With DFT-PBE, we obtain for the (010) surface of Si2COS in Cc, No. 9 (t_film = 9.3 Å) an ionization energy of 5.97 eV.
Calculations on the (110) surface of zinc-blende Si0.5Ge0.5 (11.8 Å thick hydrogen-passivated film) with DFT-PBEsol yield an ionization energy of 4.43 eV.
Experiment gives WS2 (R3m) an ionisation energy of 5.74 eV (film, 1 layer). Calculations on an ultrathin sheet of WS2 in P6_3/mmc, No. 194 (3L) with DFT (LDA) yield an ionization energy of 5.37 eV.
With optB86b-vdW, we obtain for a V_S^0 center (next to 2 Bi and 4 Sb) in a sheet of BiSbSTe2 (20-atom simulation cell) an ionization energy of 4.49 eV.
With r²SCAN+D3(BJ), we obtain for the (110) surface of ordered Zr0.5Ti0.5O2 in C2/m, No. 12 (t_film = 7.4 Å) an ionization energy of 7.39 eV.
With DFT-PBE, we obtain for an ultrathin sheet of ordered Sn0.5Ge0.5S0.5Se0.5 in Pmc2_1, No. 26 (1-layer) (remark: doubtful) an ionization energy of 4.89 eV.
Experiment gives In2O3 (Ia-3) an ionisation energy of 8.15 eV. Calculations on the (0001) surface of corundum-type In2O3 in R-3c, No. 167 (t_film = 9.7 Å) with DFT-r2SCAN yield an ionization energy of 6.80 eV.
With PBE+D3(BJ), we obtain for an ultrathin sheet of Bi4Sb2Te9 in Cm, No. 8 (2L) (remark: doubtful) an ionization energy of 4.84 eV.
Calculations on the (10-11) surface of Zn2CaAs2 in P-3m1, No. 164 (t_film = 9.7 Å) with PW91 yield an ionization energy of 4.70 eV.
With revPBE+D3(BJ), we obtain for an ultrathin sheet of ordered GaTe0.5Se0.5 (remark: doubtful) an ionization energy of 5.36 eV.
Calculations on an ultrathin sheet of ZrHf2S6 in R-3, No. 148 (2L) with optB88-vdW yield an ionization energy of 6.78 eV.
Calculations on the (100) surface of Al3PAs2 in I-4m2, No. 119 (t_film = 9.9 Å) with PBE+D3 yield an ionization energy of 5.40 eV.
Calculations on the (010) surface of M'-TaYO4 in P2/c, No. 13 (t_film = 16.3 Å) with DFT-PBE yield an ionization energy of 7.60 eV.
With optB88-vdW, we obtain for the (10-10) surface of wurtzite AlP in P63mc (10.0 Å film) an ionization energy of 5.93 eV.
Calculations on the (010) surface of SnSi2N4 in P2_1/m, No. 11 (t_film = 4.6 Å) with DFT-r2SCAN yield an ionization energy of 5.88 eV.
With DFT-PBEsol, we obtain for the (100) surface of NaZnP in P4/nmm (6.0 Å film) an ionization energy of 3.86 eV.
With HSE06@PBE, we obtain for the (11-20) surface of AlBN2 in P3m1 (5.7 Å film) an ionization energy of 5.95 eV.
Calculations on the (010) surface of ordered Sc0.25In0.5Al0.25N in Cm, No. 8 (t_film = 5.1 Å) with DFT-PBEsol yield an ionization energy of 4.90 eV.
Calculations on the (010) surface of Al2In2N3P in Cm, No. 8 (t_film = 5.3 Å) with DFT-r2SCAN yield an ionization energy of 5.40 eV.
Experimentally, the (110) surface of CdTe (F-43m) has an ionisation energy of 5.8 eV ((110) face). With HSE06@PBE, we obtain for the (110) surface of zinc-blende CdTe in F-43m, No. 216 (t_film = 11.4 Å) an ionization energy of 5.65 eV.
Calculations on the (11-20) surface of ordered Sc0.5In0.5N in P3m1, No. 156 (t_film = 5.3 Å) with DFT-PBE yield an ionization energy of 4.42 eV.
Calculations on a neutral Ti vacancy in a sheet of TiGaCl6 (32-atom cell) with DFT-PBE yield an ionization energy of 7.69 eV.
With DFT-PBE, we obtain for a V_Te^0 center (next to 1 Sb and 2 Sc) in a sheet of ScBi2SbSe2Te4 (20-atom simulation cell) an ionization energy of 4.91 eV.
With DFT (LDA), we obtain for the (100) surface of GaRbF4 in I-4m2, No. 119 (t_film = 14.8 Å) an ionization energy of 8.83 eV.